Simulation summary

According to r²SCAN, ordered Sn₀.₁₂₅Si₀.₈₇₅ (No. 121) (on the lattice of GeSi7) has an elastic constant C33 of 174.1 GPa, an elastic constant C44 of 76.09 GPa, a Poisson's ratio (Hill average) of 0.266, a longitudinal speed of sound in a polycrystal of 7.815 km/s, a transverse speed of sound in a polycrystal of 4.416 km/s and an elastic Debye temperature of 534.9 K.
According to PBE, Ga₃Ge (No. 221) has a lattice constant a of 4.249 Å, a density of 6.098 g/cm³ and a mean distance to the nearest neighbour of 3.005 Å.
According to PBE, an ultrathin sheet of BiInSe₃ (-0.8% biaxial strain in its plane) (remark: without LO-TO splitting) has a top optical phonon of 192 cm⁻¹.
At the GFN1-xTB (tight binding) level, rock-salt TiN (Fm-3m) (-4.5% biaxial strain in the (001) plane, other dimensions held) (remark: without LO-TO splitting) shows a top optical phonon of 422 cm⁻¹.
At the r2SCAN+D3(BJ) level, BiSbTe₃ (No. 8) (remark: doubtful: it includes the strain energy of another functional's geometry) shows an energy of formation of -0.13 eV per atom.
At the GFN1-xTB (tight binding) level, 1T-niobium(IV) selenide (No. 164) (-2% biaxial strain in the (0001) plane) shows a volume of 16.8 Å³ per atom. Experimentally, unstrained NbSe2 (P-6m2) has a volume of 21.56 Å³/atom (diffraction).
At the PBEsol level, CrFeNiCu (No. 99) shows a density of 8.676 g/cm³, a mean distance to the nearest neighbour of 2.430 Å, a lattice constant a of 2.430 Å, a lattice constant c of 7.455 Å and a mean distance from the Cu site to its 14 nearest neighbours of 2.658 Å.
According to PBEsol, Ti₂HF (No. 115) has a volume of 11.0 Å³ per atom.
At the r²SCAN level, AlH2F (P4/mmm) shows an energy of formation of -1.30 eV per atom.
According to PBEsol, Ge3Sb5 (P4mm) (remark: doubtful) has a density of states within about 0.2 eV of the Fermi level of 0.310 states/eV per atom.
At the PET-OMat-S (machine-learned potential) level, nickel(II) aluminate spinel (+0.75% uniaxial strain along [110]) shows a volume of 9.8 Å³ per atom.
At the SevenNet-0+D3(BJ) (machine-learned potential) level, hexagonal cadmium monosulfide shows a volume of 25.3 Å³ per atom. In the lab, it shows a volume of 25.12 Å³/atom (diffraction).
According to PBEsol, ordered Sn₀.₅Ge₀.₅ (No. 24) (-2.4% biaxial strain in the (001) plane) has a lattice constant a of 5.959 Å, a lattice constant b of 5.963 Å, a lattice constant c of 12.48 Å, a density of 5.732 g/cm³, a mean distance to the nearest neighbour of 2.555 Å and a shortest distance from Sn to its first shell of neighbours of 2.611 Å.
According to PBE+D3(BJ), BeZnSeTe (Pmm2) (+1.2% biaxial strain in the (100) plane) has a longest distance from Se to its first shell of neighbours of 2.441 Å and a strain normal to the (100) plane of -0.247 %.
According to HSE03, Na₂Sr₂CS (No. 174) has a calculated smallest direct gap of 0.427 eV.
According to CHGNet 0.3.0 (machine-learned potential), Sr₂GeMnO₆ (No. 164) (remark: not the ground state) has an elastic constant C11 of 155.7 GPa, an elastic constant C12 of 65.19 GPa, an elastic constant C13 of 42.57 GPa, an elastic constant C33 of 229.7 GPa and an elastic constant C44 of -1.79 GPa.